Simulation summary

Formula & Symmetry & Method & Cell volume per atom [Å^3/atom] & measured \\
\hline
In2SnSe5 & P1 & r2SCAN+rVV10 & 32.0 & - \\
Sc2NiCuC & P4/mmm & DFT (r2SCAN) & 14.8 & - \\
YScCu₂As₄ & P4mm, tetragonal & DFT (r2SCAN) & 17.8 & - \\
MoMn₂Ni₉ & P4/mmm, tetragonal & DFT (r2SCAN) & 11.4 & - \\
ScPd₈Cu₂ & C2/m, monoclinic & DFT (r2SCAN) & 14.7 & - \\
BaPt₂Au & R3̄m, rhombohedral & DFT (r2SCAN) & 25.4 & - \\
Ti2BiS & R-3m & DFT (r2SCAN) & 18.7 & - \\
Li4CoPtO6 & C2 & r2SCAN+U & 8.6 & - \\
TlCuZrSe₃ & Cmcm, orthorhombic & DFT (r2SCAN) & 24.1 & - \\
CuC5NH5Cl3 & P-1 & r2SCAN+rVV10 & 12.0 & volume 12.58 Å³/atom (293 K, diffraction) \\
CsK₂Hg₂Br₇ & I4/mmm, tetragonal & r2SCAN+rVV10 & 34.7 & - \\
Mo₂Co₃Rh₃ & Amm2, orthorhombic & DFT (r2SCAN) & 13.0 & - \\
BiRhO3 & R3c & DFT (r2SCAN) & 12.4 & - \\
C₅H₁₁CoNO₇S & P2₁, monoclinic & r2SCAN+rVV10 & 8.9 & volume 9.44 Å³/atom (293 K, diffraction) \\
MgFeTiO₄ & P4₁, tetragonal & r2SCAN+U & 11.0 & - \\
K₃Y₃ZrTe₈ & R3̄m, rhombohedral & r2SCAN+rVV10 & 36.3 & - \\
Sr₂GaAlS₅ & Cmc2₁, orthorhombic & DFT (r2SCAN) & 22.2 & - \\
AcNbO4 & I41/a & DFT (r2SCAN) & 15.3 & - \\
C32H22CuN8O4S4 & P1 & r2SCAN+rVV10 & 10.9 & volume 11.68 Å³/atom (293 K, diffraction) \\
C₁₂H₁₀ClNO₂Ru & P1̄, triclinic & r2SCAN+rVV10 & 9.9 & - \\
Hf8C3N3S2 & P-3m1 & DFT (r2SCAN) & 13.3 & - \\
Ca4MnFe3O10 & P21/c & r2SCAN+U & 12.4 & - \\
Mg₆Sb₂N & Fm3̄m, cubic & DFT (r2SCAN) & 19.4 & - \\
CaPbHgO₄ & P2/m, monoclinic & DFT (r2SCAN) & 14.0 & - \\